DFT results

crystal	space group	system	method	computed energy band gap [eV]	experimental value
C₆H₁₀Cl₄N₄Pt	P1̄	at 3 GPa	HSE06+D3	3.86	-
CH3GeNO	Pnma	-	rVV10	4.61	-
tantalum hemicarbide (Ta₂C)	I4/mcm	-	LDA	0.00	Ta2C (hexagonal L'3 type, P63/mmc): band gap 0 eV (a metal, no gap)
wurtz-kesterite Ag₂ZnSiS₄	-	-1.5% uniaxial strain along [010]	HSE	2.96	unstrained Ag2ZnSiS4 (monoclinic, Pc): band gap 3.28 eV (direct)
cadmium pyrotantalate (Cd₂Ta₂O₇)	C2/m	on the lattice of Ca2Ta2O7	HSE	4.67	unstrained Cd2Ta2O7 (Fd-3m): band gap 3.35 eV
ordered In₀.₅Ga₀.₅As	R3̄m	+0.75% biaxial strain in the (11-20) plane	GGA-PBEsol	0.00	unstrained In0.5Ga0.5As (alloy, F-43m): band gap 0.75 eV
CoPtAgAl₃	I4/mmm	on the lattice of CoNiAgAl3	LDA	0.00	-
CuCd₂ScTe₄	I4̄2m	on the lattice of CuCd2GaTe4	r²SCAN	1.38	-
LaZrNO2	Pmma	on the lattice of LaTiNO2	r²SCAN	1.72	unstrained LaZrNO2 (Pnma): band gap 2.8 eV
K₃SF	Pm3̄m	-	GW (G₀W₀@r²SCAN)	4.61	-
Hf₂OsIn	P4/mmm	-	HSE12	0.00	-
Sr2MnNbO6	Fm-3m	-	WC	0.00	-
LaMoN3	Ama2	-	GW (G₀W₀@r²SCAN)	1.74	-
Ti₅WRu₄	P4/mmm	on the lattice of V5WRu4	r²SCAN	0.00	-
magnesium orthogermanate (Mg₂GeO₄)	I4̄2d	-	HSE	5.15	Mg2GeO4 (spinel, Fd-3m): optical gap 5.1 eV (film, spectroscopic ellipsometry)
84R-silicon carbide	R3m	-	GFN1-xTB (tight binding)	2.27	SiC (2H, P63mc): band gap 3.35 eV (indirect)